Calculated properties

Co1 Fe3 S2 Se2 in Pm, -3% uniaxial strain along [100], other dimensions held / PET-OMat-S (machine-learned potential) / strain energy 9.285 meV atom⁻¹ / applied uniaxial stress (σ > 0 for tension) -7.967 GPa
ordered Si0.5Ge0.5 in Cm / r2SCAN (remark: without LO-TO splitting) / maximum zone-center phonon frequency (no LO-TO splitting) 486 1/cm; vs expt.: Si0.5Ge0.5 (diamond-type random alloy, Fd-3m): highest zone-centre phonon = 490 cm⁻¹ (film, 300 K, Raman scattering)